compound  symmetry  system  method  remark  result  observed
monoclinic NiAu₂Zn₂  C2/m  (001) face, d_slab = 15.9 Å  LDA  -  density of states within about 0.2 eV of the Fermi level 0.430 states/eV per atom  -
LuAgSn  -  (10-10) film, about 8 Å thick  r2SCAN  -  density of states within about 0.2 eV of the Fermi level 0.602 states/eV per atom  -
HfCoGe  Pnma  (001) surface, 10.7 Å film  HSE06  -  work function 3.72 eV  -
orthorhombic Rh₄ScSn₇  Immm  near configuration  HSE06  -  density of states within about 0.4 eV of the Fermi level 0.319 states/eV per atom  -
monoclinic BaTiO₃  P2₁/m  (001) face, d_slab = 12.6 Å  HSE06  -  surface energy 0.38 J/m2  -
orthorhombic WSTe  Imm2  sheet, 2-layer  rVV10  -  ionization energy 4.89 eV  -
chalcopyrite CuAlS₂  I-42d  Ni-for-Al substitution (Ni_{Al}), 1 out of 8  TM  -  net spin moment of the cell 2.999 μB; largest spin moment on one atom 1.298 μB  -
NbSn2S6  C2/m  sheet, 1 layer  r²SCAN+D3(BJ)  -  mean distance to the nearest neighbour 2.509 Å; height between the outermost atoms 2.992 Å; lattice constant a 3.555 Å; lattice constant b 19.30 Å  -
trigonal Li₂ZrF₆  -  (11-20) face, d_slab = 10.0 Å  HSE06  -  calculated band gap 8.08 eV  -
La10Co2InSn  I4/mmm  -  PBEsol  -  energy of formation -0.24 eV/atom  -
Si4Ge3Sn  Pmm2  -  r2SCAN  -  lattice constant a 4.002 Å; lattice constant b 8.016 Å; lattice constant c 5.655 Å  -
murdochite-type Mg₆MnO₈  -  neutral O interstitial (Oᵢ), 30-atom simulation cell  PBEsol  -  net spin moment of the cell 6 μB; largest spin moment on one atom 2.513 μB  -
tetragonal Mg₂La₂Sb₂N  I4/mmm  -  PET-OMAD-S (machine-learned potential)  without LO-TO splitting  top optical phonon 345 cm-1  -
alpha-cristobalite SiO2  P41212  neutral Si vacancy, 24-atom cell  r2SCAN  -  net spin moment of the cell 4 μB; largest spin moment on one atom 0.821 μB; median energy of the optical transitions 3.746 eV  -
trigonal CaZn₂P₂  P-3m1  (10-11) face, d_slab = 9.2 Å  PBEsol  -  surface energy 1.04 J/m2  -
cubic LaPd₇  Fm-3m  Ce-for-La substitution (Ce_{La}), 1 out of 4  LDA  -  density of states within about 0.4 eV of the Fermi level 1.106 states/eV per atom  -
cubic HfFeIrGa  F-43m  Co-for-Ir substitution (Co_{Ir}), 1 out of 8  PBEsol  -  density of states within about 0.4 eV of the Fermi level 0.310 states/eV per atom  -
Li9BiSb2  Immm  (001) surface, 6.9 Å film  HSE06  -  ionization energy 4.28 eV  -
triclinic NiTeO₄  P-1  neutral O interstitial (Oᵢ), 36-atom simulation cell  mBJ  -  net spin moment of the cell 0.000 μB; largest spin moment on one atom 1.807 μB  -
hexagonal Ag₂Al  P-62m  -  r²SCAN-L  -  density of states within about 0.4 eV of the Fermi level 0.273 states/eV per atom  -
tetragonal ordered Zr₂Ga₀.₅Al₀.₅  P4/mcc  Pb-for-Ga substitution (Pb_{Ga}), 1 out of 4  HSE06  -  density of states within about 0.4 eV of the Fermi level 0.774 states/eV per atom  -
monoclinic La₂Fe₂Al₂C  C2/m  (010) face, d_slab = 6.3 Å  LDA  -  work function 3.79 eV  -
rhombohedral AgBr₃  R-3m  (11-20) face, d_slab = 6.3 Å  PBEsol  -  electron affinity 5.50 eV  -
NaNpCO5  Pmn21  (100) surface, 4.9 Å film  HSEsol  -  largest spin moment on one atom 1.498 μB  -
rhombohedral Ba₂PtNi  R3m  neutral Ba vacancy defect (Vac_{Ba}) (site 2 of 2), 28-atom simulation cell  PBEsol  -  density of states within about 0.4 eV of the Fermi level 0.849 states/eV per atom; spin polarisation near the Fermi level -2.55 %; net spin moment of the cell 2.291 μB; largest spin moment on one atom 0.270 μB  -
hexagonal La₃CrAlS₇  P6₃  -  HSE06  doubtful: it includes the strain energy of another functional's geometry  energy of formation -1.97 eV/atom  -
orthorhombic HgZn₂S₃  Fdd2  -  r2SCAN  -  calculated smallest direct gap 1.461 eV  -
tetragonal AgAlTe₂  P-4m2  -  HSE06  -  calculated band gap 1.47 eV  AgAlTe2 (I-42d): band gap 2.35 eV
trigonal RuNi  P3m1  (11-20) face, d_slab = 5.2 Å  PBEsol  -  density of states within about 0.2 eV of the Fermi level 1.704 states/eV per atom; spin polarisation near the Fermi level -11.56 %; largest spin moment on one atom 0.636 μB  -
tetragonal K₂CaCdSb₂  P-4m2  Sn-for-Sb substitution (Sn_{Sb}), 1 out of 8  AM05  -  net spin moment of the cell 1 μB; largest spin moment on one atom 0.360 μB  -
rhombohedral NaLaTi₂O₆  R3  neutral Ti vacancy defect (Vac_{Ti}) (site 2 of 2), 40-atom cell, μi = μi(pure element)  PBEsol  -  defect formation energy 15.14 eV  -
orthorhombic TiMo₂NbSe₈  Pmm2  -  HSE06  -  density of states within about 0.4 eV of the Fermi level 0.345 states/eV per atom  -